Simulation summary

We ran PET-OMAD-S (machine-learned potential) on Zn$_2$STe (P3m1, #156) and found that its E$_f$ is -0.54 eV atom⁻¹.

When Al$_4$In$_4$P$_4$Sb$_3$As (R3m, #160) (biaxially strained by -0.5% in the (0001) plane) is calculated with HSE06@PBE, the calculated electronic band gap is 0.81 eV.

We ran LDA on Sn$_2$S$_2$SeTe (P3m1, #156) and found that its density of states N(E) averaged over approximately E$_F$ ± 0.4 eV is 0.532 states/eV per atom.

Experimentally, MgF2 (P42/mnm) has a static permittivity of 5.1. When magnesium difluoride (P3$_1$21, #152) is calculated with PBEsol, the static k value is 3.0.

When RuC$_2$ (Pmmn, #59) is calculated with PET-OMAD-S (machine-learned potential), the mean atomic volume is 9.6 Å³ per atom.

When Ga$_2$TeSe (R3m, #160) is calculated with PET-OMAD-S+D3(BJ) (machine-learned potential), the elastic stiffness constant C$_{44}$ is 16.60 GPa.

When BiTiO$_3$ (R$\bar{3}$, #148) is calculated with optB88-vdW, the calculated direct band gap is 0.851 eV.

When L12 lanthanum tristannide (uniaxially strained by +2.25% along [001]) is calculated with PET-MAD-S 1.6 (machine-learned potential), the lowest Γ-point phonon frequency excluding acoustic modes (imaginary reported as negative) is 34.11 1/cm.

When Pd4SiGe3 (Pm) (at 10 GPa) is calculated with r²SCAN, the density of states N(E) averaged over approximately E$_F$ ± 0.2 eV is 0.227 states/eV per atom.

We ran LDA on AlNiFeRu (F$\bar{4}$3m, #216) and found that its density of states N(E) averaged over approximately E$_F$ ± 0.2 eV is 0.958 states/eV per atom, its average electron speed at the Fermi level is 2.169 10⁵ m/s, its spin polarization near the Fermi level is -58.30 % and its maximum local spin moment is 2.791 Bohr magnetons.

We ran MACE-MPA-0 (machine-learned potential) on GeSiCSn (R3m) (+1% uniaxial strain along [0001]) and found that its mean atomic volume is 18.9 Å³ per atom.

We ran PBEsol on SnHfGeSiS$_8$ (P2, #3) and found that its mean atomic volume is 19.5 Å³ per atom.

We ran PET-MAD-S 1.6 (machine-learned potential) on zinc germanium dinitride (R3m, #160) (with the lattice vectors of ZnSiN$_2$) and found that its B$_0$ is 253 GPa.

In the lab, unstrained TiNi (P21/m) shows a volume of 13.68 Å³/atom (diffraction). We ran LDA on titanium nickelide (P4/nmm, #129) (biaxially strained by +3% in the (001) plane) and found that its mean atomic volume is 13.1 Å³ per atom.

When tetragonal Hf2CaBaO6 (P4/mmm) is calculated with SevenNet-l3i5 (machine-learned potential), the VRH shear modulus G is 88.18 GPa, the Hill-averaged Young's modulus is 224.0 GPa, the elastic stiffness constant C$_{11}$ is 326.1 GPa, the elastic stiffness constant C$_{12}$ is 83.61 GPa, the elastic stiffness constant C$_{13}$ is 77.75 GPa and the elastic stiffness constant C$_{33}$ is 329.6 GPa.

When Cd2SeS (P-4m2) (-1% uniaxial strain along [100]) is calculated with PBE+D3(BJ), the effective mass of electrons is 0.09 m₀.

We ran PBEsol on LiNbO3 (C2/m) (+0.8% uniaxial strain along [010]) (remark: doubtful: the result may have an error that comes from the set-up or the analysis) and found that its effective mass of electrons is 4.07 m₀.

We ran MS2 on Co$_2$NBr (P3m1, #156) (remark: doubtful: it includes the strain energy of another functional's geometry) and found that its E$_f$ is 0.26 eV atom⁻¹.

When Pb2HfRuO6 (I4/m) (-1.2% biaxial strain in the (110) plane) is calculated with PBEsol, the density of states N(E) averaged over approximately E$_F$ ± 0.2 eV is 0.304 states/eV per atom, the spin polarization near the Fermi level is -79.72 %, the maximum local spin moment is 1.343 Bohr magnetons, the strain energy is 5.142 meV/atom and the mean in-plane stress (negative in compression) is -5.165 GPa.

We ran PBEsol on Co$_2$Ta (Fd$\bar{3}$m, #227) and found that its density of states N(E) averaged over approximately E$_F$ ± 0.2 eV is 1.355 states/eV per atom, its spin polarization near the Fermi level is -19.10 % and its maximum local spin moment is 0.344 Bohr magnetons.

When Au3Al2GaS6 (Cm) is calculated with PET-OMat-S (machine-learned potential), the mean atomic volume is 23.3 Å³ per atom.

We ran MACE-MPA-0 (machine-learned potential) on ZrCoPr$_2$O$_6$ (Fm$\bar{3}$m, #225) and found that its mean atomic volume is 13.0 Å³ per atom.

Experiment gives Mo2Se3Te (alloy, P63/mmc) an optical gap of 1.42 eV (1 layer, photoluminescence peak). When Mo$_2$Se$_3$Te (P3m1, #156) is calculated with PBE, the calculated electronic band gap is 0.57 eV.

We ran PBE on SrAu$_4$P$_2$ (R$\bar{3}$m, #166) and found that its calculated electronic band gap is 0.00 eV.

When LaYO3 (P3m1) is calculated with HSEsol, the calculated electronic band gap is 5.55 eV.

We ran LDA on Sc2GaAlS6 (R3) and found that its effective mass of electrons is 0.98 m₀.

When SnPt (P63/mmc) is measured, a = 4.1, c = 5.43 Å (NiAs type, composition may deviate from nominal) and the density is 13.18 g/cm³ (niggliite, nickeline group). When NiAs-type SnPt (P6$_3$/mmc, #194) is calculated with PBE, the lattice constant a is 4.185 Å, the length of lattice vector c is 5.512 Å, the D$_{calc}$ is 12.47 g/cm^3 and the average nearest-neighbour interatomic distance is 2.769 Å.

When a sheet of GeMoTe3 is calculated with PBEsol (remark: not the ground state), the magnetic moment per atom is 0.48 μ_B/atom.

When AlGa$_5$Sb$_6$ (P3m1, #156) is calculated with PET-OMAD-S (machine-learned potential), the mean atomic volume is 28.6 Å³ per atom.

When a nanosheet of VZrAs$_2$Cl$_2$ is calculated with revPBE (remark: doubtful: it includes the strain energy of another functional's geometry), the E$_f$ is -0.66 eV atom⁻¹.

When lithium zirconium nitride (P$\bar{3}$m1, #164) is calculated with HSE06, the calculated direct band gap is 3.511 eV.

When Ni$_3$Cs$_2$P$_2$I$_2$ (Fmm2, #42) (+1% biaxial strain parallel to (100), zero out-of-plane strain) is calculated with PBEsol, the effective mass of electrons is 0.78 m₀.